Computed values

At the r2SCAN+rVV10 level, LaSnOSe₂ (P4/nmm) shows a shear modulus of 22.8 GPa, a Young's modulus of 59.2 GPa, a Poisson ratio of 0.30, a density of 6.07 g/cm³, a hydrostatic bulk modulus of 35.7 GPa and a universal anisotropy index of 3.9. At the r2SCAN meta-GGA level, Y4Rh2CuGa (P4/mmm) shows a shear modulus of 33.1 GPa, a Young's modulus of 88.8 GPa, a Poisson ratio of 0.34, a density of 6.91 g/cm³, a hydrostatic bulk modulus of 92.9 GPa and a universal anisotropy index of 0.01. According to r2SCAN+U, CaMnO₃ (Pnma) has a shear modulus of 114 GPa, a Young's modulus of 287 GPa, a Poisson ratio of 0.25, a density of 4.61 g/cm³, a hydrostatic bulk modulus of 194 GPa and a universal anisotropy index of 0.06. Measurements on it find a bulk modulus of 154.4 GPa (orthorhombic perovskite, powder, energy-dispersive XRD under pressure). At the r2SCAN meta-GGA level, CuIr₂O₆ (P321) shows a shear modulus of 107 GPa, a Young's modulus of 280 GPa, a Poisson ratio of 0.31, a density of 9.95 g/cm³, a hydrostatic bulk modulus of 246 GPa and a universal anisotropy index of 0.77. At the r2SCAN meta-GGA level, K₃CaHAs₂O₈ (C2/m) shows a shear modulus of 29.1 GPa, a Young's modulus of 73.8 GPa, a Poisson ratio of 0.27, a density of 3.19 g/cm³, a hydrostatic bulk modulus of 52.5 GPa and a universal anisotropy index of 0.93. According to r2SCAN meta-GGA, HfCu₆Al (Pmm2) has a shear modulus of 30.1 GPa, a Young's modulus of 84.7 GPa, a Poisson ratio of 0.41, a density of 9.37 g/cm³, a hydrostatic bulk modulus of 151 GPa and a universal anisotropy index of 6.0. At the r2SCAN meta-GGA level, SrRhZn₁₁ (C2/m) shows a shear modulus of 33.0 GPa, a Young's modulus of 87.3 GPa, a Poisson ratio of 0.32, a density of 7.33 g/cm³, a hydrostatic bulk modulus of 83.0 GPa and a universal anisotropy index of 1.6. At the r2SCAN meta-GGA level, V₃Se₄ (C2/m) shows a shear modulus of 52.0 GPa, a Young's modulus of 126 GPa, a Poisson ratio of 0.21, a density of 5.73 g/cm³, a hydrostatic bulk modulus of 71.3 GPa and a universal anisotropy index of 0.23. At the r2SCAN meta-GGA level, La₂RuCu₃ (Cm) shows a shear modulus of 15.3 GPa, a Young's modulus of 42.6 GPa, a Poisson ratio of 0.39, a density of 7.94 g/cm³, a hydrostatic bulk modulus of 54.2 GPa and a universal anisotropy index of 2.5. According to r2SCAN meta-GGA, TlC4O2F2 (P-1) has a shear modulus of 7.5 GPa, a Young's modulus of 20.2 GPa, a Poisson ratio of 0.34, a density of 4.40 g/cm³, a hydrostatic bulk modulus of 14.2 GPa and a universal anisotropy index of 5.3. At the r2SCAN meta-GGA level, Fe₂Ni₂PdPt₂ (C2/m) shows a shear modulus of 65.6 GPa, a Young's modulus of 178 GPa, a Poisson ratio of 0.36, a density of 13.1 g/cm³, a hydrostatic bulk modulus of 207 GPa and a universal anisotropy index of 1.1. At the r2SCAN meta-GGA level, La₈AuSn₂ (C2/m) shows a shear modulus of 13.1 GPa, a Young's modulus of 35.1 GPa, a Poisson ratio of 0.34, a density of 7.01 g/cm³, a hydrostatic bulk modulus of 36.0 GPa and a universal anisotropy index of 2.0. At the r2SCAN meta-GGA level, Zr₂Pt₄AlSi₃ (P4̄m2) shows a shear modulus of 70.7 GPa, a Young's modulus of 189 GPa, a Poisson ratio of 0.34, a density of 10.9 g/cm³, a hydrostatic bulk modulus of 191 GPa and a universal anisotropy index of 0.04. According to r2SCAN+U, BiCr₂TiO₈ (Cmmm) has a shear modulus of 98.6 GPa, a Young's modulus of 255 GPa, a Poisson ratio of 0.29, a density of 6.22 g/cm³, a hydrostatic bulk modulus of 205 GPa and a universal anisotropy index of 1.8. According to r2SCAN meta-GGA, Ca₂Pd₃CuGe₄ (P4̄m2) has a shear modulus of 25.4 GPa, a Young's modulus of 70.1 GPa, a Poisson ratio of 0.38, a density of 6.76 g/cm³, a hydrostatic bulk modulus of 94.8 GPa and a universal anisotropy index of 0.76. According to r2SCAN meta-GGA, Mg₃RhGa₂ (Immm) has a shear modulus of 27.9 GPa, a Young's modulus of 74.3 GPa, a Poisson ratio of 0.33, a density of 4.89 g/cm³, a hydrostatic bulk modulus of 73.5 GPa and a universal anisotropy index of 4.5.